HSEsol run on SnGeSSe, isolated sheet, +2% biaxial strain in its plane finished: theoretical electronic band gap = 1.5 eV
GGA-PBE run on Mn2PI in Cm, -2% uniaxial strain along [100] finished: theoretical electronic band gap = 0.4 eV
LDA run on orthorhombic Ca2Ge finished: theoretical electronic band gap = 0.3 eV
HSE06@PBE run on griceite (LiF), +1% biaxial strain in the (001) plane, other dimensions held finished: theoretical electronic band gap = 10.8 eV; vs observed: unstrained LiF (NaCl structure, Fm-3m): band gap = 13.6 eV
GW (G0W0@PBE) run on InAl3O6 in R3 finished: theoretical electronic band gap = 5.8 eV
GLLB-SC run on ScSbSeTe2, isolated sheet, +2% biaxial strain in its plane finished: theoretical electronic band gap = 1.8 eV
PBE0 run on cubic AlP finished: theoretical electronic band gap = 3.1 eV; vs observed: band gap = 2.45 eV (300 K)
LDA run on titanium vanadium tin selenide (Ti2VSnSe8) in P-3m1, -3.6% biaxial strain in the (0001) plane, other dimensions held finished: theoretical electronic band gap = 0.0 eV
PBE0@PBE run on CaBaZr2O6 in Amm2 finished: theoretical electronic band gap = 6.0 eV
r2SCAN+rVV10 run on Au9HgSn2 in C2, +3% biaxial strain in the (001) plane finished: theoretical electronic band gap = 0.0 eV
LAK run on Zr2AsN2 in I4/mmm, at 2 GPa finished: theoretical electronic band gap = 0.0 eV
r²SCAN run on KLaSiS4 in P2_1/m, +2.4% biaxial strain in the (001) plane finished: theoretical electronic band gap = 3.1 eV
rSCAN run on NbWSe4 in Cmmm finished: theoretical electronic band gap = 0.0 eV
HSE run on potassium lanthanum titanium oxide (KLaTi2O6) in Amm2, +2% biaxial strain in the (001) plane finished: theoretical electronic band gap = 3.3 eV
optB88-vdW run on barium zirconium tin oxide (Ba3Zr2SnO9) in P4/mmm, at 4 GPa finished: theoretical electronic band gap = 2.8 eV
r²SCAN run on gallium scandium indium nitride (GaScIn2N4) in Cm finished: theoretical electronic band gap = 1.5 eV
GGA-PBEsol run on Na2SrGeS4 in I-42m, +3% uniaxial strain along [001], other dimensions held finished: theoretical electronic band gap = 2.4 eV; vs observed: unstrained Na2SrGeS4 (R3c): band gap = 3.8 eV (powder, optical absorption edge)
GGA-PBE run on titanium cobalt nickel silicide (TiCo2NiSi2) in Pmc2_1, +3% uniaxial strain along [100] finished: theoretical electronic band gap = 0.0 eV
LAK run on indium vanadium oxide (InVO3) in R3c, -2.4% uniaxial strain along [0001] finished: theoretical electronic band gap = 0.0 eV
GGA-PBE run on hafnium oxide (HfO2) in I4_1/amd, on the lattice of TiO2 finished: theoretical electronic band gap = 4.7 eV; vs observed: unstrained HfO2 (phase not stated): band gap = 6.0 eV
GW (G0W0@PBE) run on anatase TiO2 in I41/amd, -3% biaxial strain in the (110) plane finished: theoretical electronic band gap = 3.4 eV; vs observed: unstrained TiO2 (anatase, I41/amd): band gap = 3.2 eV
LDA run on Pb6Sn2Se3Te5 in Amm2, +1% biaxial strain in the (001) plane finished: theoretical electronic band gap = 0.0 eV
HSE06@PBE run on Mg8S4Se3Te in P3m1, +2.25% biaxial strain in the (0001) plane finished: theoretical electronic band gap = 2.1 eV
HSE run on quartz-type GeO2 finished: theoretical electronic band gap = 5.1 eV; vs observed: band gap = 6.6 eV (hexagonal, quartz type)